Computed values

1. antiferrodistortive STO: PBE a 5.550 Å, c-axis lattice parameter 7.888 Å, crystallographic density Dx 5.016 g/cm^3, average nearest-neighbor distance 2.108 Å, average nearest-neighbor distance around Sr (CN = 12) 2.782 Å [lab value: a = 5.511, c = 7.796 Å (diffraction); SrTiO3 (Pm-3m): density 5.1 g/cm³]
2. GeSb [Fm-3m], (001) surface, 14.3 Å film: PBEsol N(E) within ~0.2 eV of EF 0.456 states/eV per atom